| crystal | space group | experiment | functional | remark | total (electronic + ionic) dielectric constant |
|---|---|---|---|---|---|
| Co2Ti2SbAs | #115 | - | PBE | doubtful | 31.6 |
| ScGa2N3 | Cmc21 | - | PBEsol | - | 12.1 |
| Zn4MgS4O | #44 | - | r²SCAN | - | 8.5 |
| AlGaYN3 | #4 | - | PBEsol | - | 13.2 |
| SnGe3S8 | I-42m | - | PBE+D3(BJ) | doubtful | 10.1 |
| TiZrO4 | #141 | TiZrO4 (alloy, Pbcn): static permittivity = 46 (293 K, capacitance bridge at 1 kHz) | PBE | - | 25.9 |
| β-V2Zn2O7 | - | V2Zn2O7 (C2/c): static permittivity = 9.67 (polycrystal, microwave dielectric measurement) | PBEsol | - | 57.3 |
| Al2PAs | #160 | - | PBEsol | - | 11.0 |
| AlRbF4 | #127 | - | PBEsol | - | 7.0 |
| SnSiGe4N8 | Pm | - | r²SCAN | - | 10.4 |
| GaAlIn2O6 | #146 | - | PBEsol | - | 13.9 |
| CdCN2 | #12 | - | PBEsol | - | 11.8 |